Simulation summary

Experiment gives MgGeN2 (Pna21) a band gap of 4.28 eV (film, optical transmittance). orthorhombic magnesium germanium nitride (-1.5% [001] uniaxial strain) was studied in LDA, where its calculated E<sub>g</sub>^dir equals 2.860 eV.
Within mBJ, ordered AlAs<sub>0.4</sub>Sb<sub>0.6</sub> (space group I-4m2, No. 119) (under biaxial strain of +1.5% in the (001) plane, other dimensions fixed) is found to have a calculated E<sub>g</sub>^dir of 1.427 eV.
Experiment gives ZnSnO3 (R-3) a band gap of 3.7 eV (powder, optical absorption). zinc metastannate (ZnSnO<sub>3</sub>) (space group R32, No. 155) was studied in HSE06@PBE, where its calculated E<sub>g</sub>^dir equals 2.819 eV.
LiGaCl4 (space group C2/m) was studied in HSE06@PBE, where its calculated E<sub>g</sub>^dir equals 4.560 eV.
γ-H<sub>2</sub>CdO<sub>2</sub> (-1% [100] uniaxial strain) was studied in PBE, where its calculated E<sub>g</sub>^dir equals 1.747 eV.
HfSSe (space group P2/m, No. 10) was studied in PBE0@PBE, where its calculated E<sub>g</sub>^dir equals 2.112 eV.
Sn<sub>3</sub>Si<sub>2</sub>GeO<sub>12</sub> (space group P2, No. 3) was studied in HSE06@PBE, where its calculated E<sub>g</sub>^dir equals 3.673 eV.
Within HSE06@PBE, a sheet of WSeTe (strained +2.4% along both in-plane axes) is found to have a calculated E<sub>g</sub>^dir of 1.498 eV.